- MoFeB [Fmmm], +1% biaxial strain in the (001) plane: DFT (PBE) density of electronic states g(E) within roughly 0.4 eV on either side of the Fermi level 0.686 states/eV per atom, max. atomic spin moment ms 2.017 μ_B, strain-induced change in total energy 2.723 meV atom⁻¹, average in-plane normal stress (+ tensile, − compressive) 4.053 GPa
- beta-antimony(III) oxide: DFT (PBE) mean atomic volume 17.9 Å^3/atom; vs measured: volume 16.56 Å³/atom (diffraction)
- In5P3As2 [R3m]: DFT (PBEsol) (remark: doubtful: the result may owe much to the strain of another method's geometry) computed band gap Eg 0.00 eV; vs measured: In5P3As2 (alloy, F-43m): band gap 0.93 eV (film, 4 K, photoluminescence)
- Li5TiNAs2 [P4/mmm]: MACE-MPA-0 (machine-learned potential) elastic stiffness constant C44 47.21 GPa, VRH Poisson's ratio 0.196, polycrystalline P-wave velocity 5.454 km s⁻¹, aggregate shear-wave velocity VS 3.355 km s⁻¹, θD from the mean sound velocity 457.9 K
- B2 LuIr: rVV10 mean atomic volume 19.4 Å^3/atom; vs measured: volume 18.50 Å³/atom (diffraction)
- MoTe2, sheet: PBE+rVV10L work function 4.46 eV
- lithium nickel oxide (LiNiO2) [P4/mmm]: WC magnetic moment 0.00 μ_B/atom
- Ag8SeS3 [Pm-3m]: PET-OMat-S (machine-learned potential) formation enthalpy -0.01 eV per atom